Computed values

compound  symmetry  theory  remark  result  observed
Ba2HfPbO6  P4/mmm  SevenNet-l3i5 (machine-learned potential)  -  elastic constant C44 69.26 GPa  -
MnFe2Co3  P4/mmm, #123  PET-OMat-S (machine-learned potential)  -  elastic constant C44 112.8 GPa  -
CsCl-type LiAg  -  r2SCAN+D3(BJ)  -  elastic constant C44 36.09 GPa; Poisson's ratio (Hill average) 0.368  -
Ba2TiMnO6  P4/mmm, #123  MACE-MPA-0 (machine-learned potential)  not the ground state  elastic constant C44 105.9 GPa  -
H2FeO2  P-3m1, #164  r2SCAN+rVV10  -  elastic constant C44 29.32 GPa; largest spin moment on one atom 3.488 μB; Poisson's ratio (Hill average) 0.266  ordered moment = 3.5 μB (for Fe, 10 K, neutron powder diffraction)
ordered ScGa0.5Al0.5O3  P-6m2, #187  SevenNet-0 (machine-learned potential)  -  elastic constant C44 110.7 GPa  -
ordered Cd0.5Zn0.5SiO3  R3, #146  MACE-MPA-0 (machine-learned potential)  -  elastic constant C44 26.68 GPa; Poisson's ratio (Hill average) 0.278; longitudinal speed of sound in a polycrystal 5.904 km/s; transverse speed of sound in a polycrystal 3.275 km/s; elastic Debye temperature 492.6 K  -
MgAl2ZrO6  P4/mmm  MACE-MPA-0 (machine-learned potential)  -  elastic constant C44 113.5 GPa  -
ordered Cu3Ta0.5Nb0.5Se4  P-42m, #111  PET-OMAD-S (machine-learned potential)  -  elastic constant C44 17.97 GPa  -
Sc2InN3  P-3m1  SevenNet-l3i5 (machine-learned potential)  -  elastic constant C44 83.35 GPa; Poisson's ratio (Hill average) 0.268; longitudinal speed of sound in a polycrystal 7.407 km/s; transverse speed of sound in a polycrystal 4.172 km/s; elastic Debye temperature 603.0 K  -
BiRuO3  R3c, #161  PET-OMat-S (machine-learned potential)  -  elastic constant C44 71.70 GPa; Poisson's ratio (Hill average) 0.334; longitudinal speed of sound in a polycrystal 4.743 km/s; transverse speed of sound in a polycrystal 2.369 km/s; elastic Debye temperature 342.2 K  -
ordered MgGe0.5Si0.5O3  R3, #146  rigid-ion Morse (force field)  -  elastic constant C44 63.83 GPa; Poisson's ratio (Hill average) 0.302; longitudinal speed of sound in a polycrystal 8.564 km/s; transverse speed of sound in a polycrystal 4.559 km/s; elastic Debye temperature 714.0 K  -
Cs2RbBr3  I4/mmm, #139  SevenNet-l3i5 (machine-learned potential)  -  elastic constant C44 1.12 GPa  -
wurtzite gallium antimonide  -  GGA-PBE  doubtful  elastic constant C44 23.31 GPa; Poisson's ratio (Hill average) 0.244; Vickers hardness (empirical estimate) 4.287 GPa; longitudinal speed of sound in a polycrystal 3.973 km/s; transverse speed of sound in a polycrystal 2.311 km/s; elastic Debye temperature 245.9 K  GaSb (F-43m): Knoop hardness = 4.41 GPa, longitudinal speed of sound = 4.3 km/s, transverse speed of sound = 2.52 km/s, Debye temperature = 265 K (bulk value); GaSb (sphalerite, F-43m): Poisson's ratio = 0.3
Nb3Co3Ge2Si  P-6, #174  MACE-MPA-0 (machine-learned potential)  -  elastic constant C44 132.1 GPa  -
Mg2Ge3O8  P63mc, #186  rigid-ion Morse (force field)  -  elastic constant C44 36.37 GPa; Poisson's ratio (Hill average) 0.323; longitudinal speed of sound in a polycrystal 7.308 km/s; transverse speed of sound in a polycrystal 3.740 km/s; elastic Debye temperature 570.5 K  -
TaVN2  P-6, #174  PET-OMAD-S (machine-learned potential)  -  elastic constant C44 174.0 GPa; Poisson's ratio (Hill average) 0.259; longitudinal speed of sound in a polycrystal 6.841 km/s; transverse speed of sound in a polycrystal 3.902 km/s; elastic Debye temperature 596.5 K  -
Ca2H2ClBr  P4mm, #99  PET-MAD-S 1.6+D3(BJ) (machine-learned potential)  -  elastic constant C44 30.49 GPa  -
GeSi7C8  P3m1  PET-OMat-S (machine-learned potential)  -  elastic constant C44 150.6 GPa; Poisson's ratio (Hill average) 0.163; Vickers hardness (empirical estimate) 26.95 GPa; longitudinal speed of sound in a polycrystal 11.18 km/s; transverse speed of sound in a polycrystal 7.096 km/s; elastic Debye temperature 1054 K  -
MgCu2Se2  P-4m2  GGA-PBE  doubtful  elastic constant C44 22.71 GPa; Poisson's ratio (Hill average) 0.344; longitudinal speed of sound in a polycrystal 4.098 km/s; transverse speed of sound in a polycrystal 1.997 km/s; elastic Debye temperature 245.0 K  -
MnFe2Co  P-6m2, #187  PET-OMat-S (machine-learned potential)  -  elastic constant C44 110.9 GPa; Poisson's ratio (Hill average) 0.235; longitudinal speed of sound in a polycrystal 6.337 km/s; transverse speed of sound in a polycrystal 3.730 km/s; elastic Debye temperature 566.5 K  -
PbSnZr2O6  R3m, #160  SevenNet-0 (machine-learned potential)  -  elastic constant C44 29.51 GPa  -
ScYN2  P4/mmm  LDA  -  elastic constant C44 144.0 GPa  -
HgMg3S3Se  P3m1  PET-OMat-S+D3(BJ) (machine-learned potential)  -  elastic constant C44 14.10 GPa  -
Cs4ZrGeCl12  R-3m  PET-OMat-S (machine-learned potential)  -  elastic constant C44 3.92 GPa; Poisson's ratio (Hill average) 0.298; longitudinal speed of sound in a polycrystal 2.152 km/s; transverse speed of sound in a polycrystal 1.155 km/s; elastic Debye temperature 118.7 K  -
Ba2PbTi3O9  P-3m1, #164  MACE-MPA-0+D3(BJ) (machine-learned potential)  -  elastic constant C44 96.29 GPa; Poisson's ratio (Hill average) 0.258; longitudinal speed of sound in a polycrystal 6.882 km/s; transverse speed of sound in a polycrystal 3.933 km/s; elastic Debye temperature 557.8 K  -
cesium sodium lanthanum chloride (Cs2NaLaCl6)  P4/mmm, #123  MACE-MPA-0 (machine-learned potential)  -  elastic constant C44 6.63 GPa; Poisson's ratio (Hill average) 0.272; longitudinal speed of sound in a polycrystal 3.050 km/s; transverse speed of sound in a polycrystal 1.706 km/s; elastic Debye temperature 172.4 K  -
Ru11Ni  P-6m2, #187  PET-OMat-S (machine-learned potential)  -  elastic constant C44 138.7 GPa  -
TaMo5N6  P3m1, #156  MACE-MPA-0 (machine-learned potential)  -  elastic constant C44 14.27 GPa; Poisson's ratio (Hill average) 0.427; longitudinal speed of sound in a polycrystal 5.534 km/s; transverse speed of sound in a polycrystal 1.976 km/s; elastic Debye temperature 290.9 K  -
TiBiSc2O6  R3, #146  CHGNet 0.3.0 (machine-learned potential)  -  elastic constant C44 36.57 GPa; Poisson's ratio (Hill average) 0.374; longitudinal speed of sound in a polycrystal 5.433 km/s; transverse speed of sound in a polycrystal 2.438 km/s; elastic Debye temperature 350.9 K  -
ordered GaP0.5Sb0.5  P-4m2, #115  MACE-MPA-0 (machine-learned potential)  -  elastic constant C44 46.28 GPa; Poisson's ratio (Hill average) 0.274; Vickers hardness (empirical estimate) 4.860 GPa; longitudinal speed of sound in a polycrystal 4.609 km/s; transverse speed of sound in a polycrystal 2.574 km/s; elastic Debye temperature 291.9 K  -
fcc metallic rhodium  -  GGA-PBE  -  elastic constant C44 188.1 GPa; Poisson's ratio (Hill average) 0.250; longitudinal speed of sound in a polycrystal 6.204 km/s; transverse speed of sound in a polycrystal 3.583 km/s; elastic Debye temperature 490.5 K  C44 = 184 GPa (fcc, 300 K), Poisson's ratio = 0.27, longitudinal speed of sound = 6190 m/s, transverse speed of sound = 3470 m/s, Debye temperature = 480 K (0 K)